First-principles data

r2SCAN meta-GGA predicts that hexagonal Dy2O3 (remark: 4f moments left out) has a net magnetic moment of 0.0 μB per atom.
DFT (PBE) predicts that HfSiO4 (space group Cmcm) has a volume of 11 Å³ per atom. Measurements on HfSiO4 (I41/amd) find a volume of 10.73 Å³/atom (diffraction).
r2SCAN+rVV10 predicts that PbCu2O2 (space group C2/c) has a volume of 15 Å³ per atom. Measurements on PbCu2O2 (C2/c) find a volume of 15.08 Å³/atom (diffraction).
r2SCAN+rVV10 gives Ba2IrCl (space group R-3m, no. 166) a net magnetic moment of 0.0 μB per atom.
HSE06 hybrid DFT gives Cs2InSbI6 (space group Fm-3m, no. 225) a calculated band gap of 0.0 eV.
spin-polarised G0W0@r2SCAN gives BaNi2F6 (space group Fm-3m, no. 225) (start: r²SCAN) a margin from the conduction edge up to the lowest empty d level by G0W0 from r2SCAN of 0.00 eV.
r2SCAN+U gives CsCr2F6 (space group P-1) a density of 4.04 g/cm³ and an energy above competing phases of -2 meV/atom.
r2SCAN+D4 predicts that HgF2 (space group P-3m1, no. 164) has a net magnetic moment of 0.0 μB per atom.